Simulation summary

With r2SCAN+rVV10, we obtain for the tetragonal BeCd₃Se₄(103) surface [#121] a surface energy γ of 0.7 J m⁻².

Calculations on rhombohedral Ga₄CdP₄S [#160] with HSE yield a calculated band gap of 2.4 eV.

With r²SCAN, we obtain for monoclinic ZrTlF₅ [#14] a volume of 15 Å3/atom. As measured, it has a volume of 15.10 Å³/atom (diffraction).

Calculations on triclinic MoTe₇S₈O₃₂ [#1] (spin-restricted) with r²SCAN yield a formation energy from the elements of -1.1 eV per atom.